Task: estimate the rigid-ion Morse (force field) result for rhombohedral MgZnGe2O6 in R3.
Answer: G_H 89.64 GPa, Hill-averaged Young's modulus 232.3 GPa, C11 383.4 GPa, C12 147.9 GPa, C13 88.77 GPa and C33 309.0 GPa

Q: What does optB88-vdW give for trigonal Y2Ge2Te5 in P3m1 (P3m1 chemical order, 36% hetero-pairs) (remark: doubtful: it includes the strain energy of another functional's geometry)?
A: The formation enthalpy is -0.90 eV per atom.

Q: What does DFT-PBEsol give for Ga3AlO6 in Cm (+1.2% uniaxial strain along [100])?
A: The E(ε) − E(0) is 0.622 meV/atom and the applied uniaxial stress (σ > 0 for tension) is 1.840 GPa.

Task: estimate the PET-OMat-S (machine-learned potential) result for TiSn3S4Se4 in C2/m (+1.2% uniaxial strain along [001]).
Answer: V/N 25.3 Å3/atom

Q: What does PET-OMAD-S (machine-learned potential) give for 2H-silicon carbide in P6_3mc (initialized in the wurtzite phase)?
A: The total energy with respect to the R3m structure is 4.56 meV/atom.

Task: estimate the DFT-PBEsol result for wurtzite InN in P63mc (+0.8% uniaxial strain along [0001]).
Answer: cell length a 3.524 Å, c lattice constant 5.752 Å, crystal density 6.915 g/cc, average distance from each atom to its closest neighbor 2.155 Å, shortest In nearest-neighbour distance 2.155 Å and distance from In to its farthest first-shell neighbor 2.166 Å
When unstrained InN (P63mc) is measured, a = 3.533, c = 5.693 Å (300 K) and the density is 6.88 g/cm³.

Task: estimate the DFT (LDA) result for HfSiO4 in Cmmm.
Answer: ε_s 20.7
Experimentally, HfSiO4 (I41/amd) has a static permittivity of 9.71 (powder, LCR meter at 1 MHz).

Q: What does DFT-PBE give for Mn3Ga in Fm-3m (on the lattice of Mn3Si)?
A: The magnetic moment is 0.72 μB per atom.
When unstrained Mn3Ga (D0_22, I4/mmm) is measured, the saturation moment per atom is 0.1 μB.

Task: estimate the EAM (force field) result for trigonal TiNiAl2 in P3m1.
Answer: G_H 29.15 GPa, Hill-averaged Young's modulus 77.98 GPa, C11 137.2 GPa, C12 74.23 GPa, C13 47.15 GPa and C33 117.8 GPa

Q: What does PET-MAD-S 1.6 (machine-learned potential) give for tetragonal CaPbTi2O6 in P4/mmm?
A: The V/N is 11.8 Å3/atom.

Q: What does rSCAN give for tetragonal IrCo2Cu2Al10 in P4mm?
A: The calculated band gap is 0.00 eV.

Q: What does DFT (r2SCAN) give for CaGe2O5 in P-1?
A: The m_e* is 0.35 m₀.